DFT results

compound & symmetry & case & expt. & theory & remark & cell volume per atom [Å³ per atom] \\
\hline
sodium vanadium iodide NaVI$_{3}$ & P6$_{3}$/mmc, #194 & - & - & hybrid DFT (HSE06) & not the ground state & 37.9 \\
hafnium copper germanide HfCuGe & P4/nmm, #129 & - & - & DFT (PBEsol) & - & 15.6 \\
LiAgB$_{2}$O$_{4}$ & I$\bar{4}$, #82 & - & - & optB86b-vdW & - & 8.6 \\
Hf2SnS2Se4 & P3m1 & - & - & PET-OMAD-S+D3(BJ) (machine-learned potential) & - & 22.2 \\
ScNi$_{4}$Cd intermetallic & F$\bar{4}$3m, #216 & - & - & hybrid DFT (HSE06) & - & 13.2 \\
lanthanum yttrium lutetium oxide LaY$_{2}$LuO$_{6}$ & P3m1, #156 & (0001)-plane biaxial strain: -1% & - & DFT (PBEsol) & - & 13.6 \\
silicon carbide & Cmmm, #65 & - & SiC (R3m): volume = 10.35 Å³/atom (diffraction) & DFT-LDA & - & 14.2 \\
IrAgCu$_{3}$ intermetallic & Cm, #8 & (001)-plane biaxial strain: +1.2% & - & DFT (PBEsol) & - & 13.3 \\
LaPdInGa$_{2}$ intermetallic & I$\bar{4}$m2, #119 & - & - & DFT (r2SCAN) & - & 21.0 \\
Li$_{3}$Zn intermetallic & Fm$\bar{3}$m, #225 & - & - & rMS-RPBEl & - & 17.1 \\
HfPt$_{2}$Ga intermetallic & P6$_{3}$/mmc, #194 & (11$\bar{2}$0)-plane biaxial strain: +0.75% & - & SCAN+rVV10 & - & 16.5 \\
lithium tantalum oxide Li$_{5}$TaO$_{5}$ & C2/m, #12 & - & - & PET-OMAD-S+D3(BJ) (machine-learned potential) & - & 9.3 \\
barium lanthanum oxide Ba$_{3}$LaO$_{4}$ & C2/m, #12 & - & - & SevenNet-0 (machine-learned potential) & - & 20.9 \\
MgLi2SnSe4 & I-4 & - & - & DFT (PBEsol) & - & 25.4 \\
Mg3Hf5ZrN3 & Cm & - & - & PET-OMAD-S (machine-learned potential) & - & 16.8 \\
Zr$_{2}$Fe$_{2}$Al intermetallic & Immm, #71 & -3% [100] uniaxial strain & - & SevenNet-l3i5 (machine-learned potential) & - & 16.1 \\
Zr4C2SbTe & P-6m2 & - & - & DFT (PBEsol) & - & 17.6 \\
InGa$_{3}$AsSb$_{3}$ & Cm, #8 & under 1.5 GPa pressure & - & r²SCAN+SOC & - & 22.8 \\
LuZrTi2P2 & I4mm & - & - & PET-OMat-S (machine-learned potential) & - & 17.2 \\
WCuAl intermetallic & Imma, #74 & - & - & DFT (r2SCAN) & - & 13.3 \\
ScAgZnAl intermetallic & F$\bar{4}$3m, #216 & - & - & DFT (PBEsol) & - & 16.6 \\
rhombohedral bismuth(III) telluride & - & - & volume = 33.87 Å³/atom (diffraction) & PET-OMAD-S+D3(BJ) (machine-learned potential) & - & 31.5 \\
strontium stannate & Cmcm, #63 & +0.8% [100] uniaxial strain & unstrained SrSnO3 (Pnma): volume = 13.07 Å³/atom (diffraction) & PBEsol+D3 & - & 13.3 \\
Pt2Cu2AsPS4 & Cm & - & - & DFT (r2SCAN) & - & 17.0 \\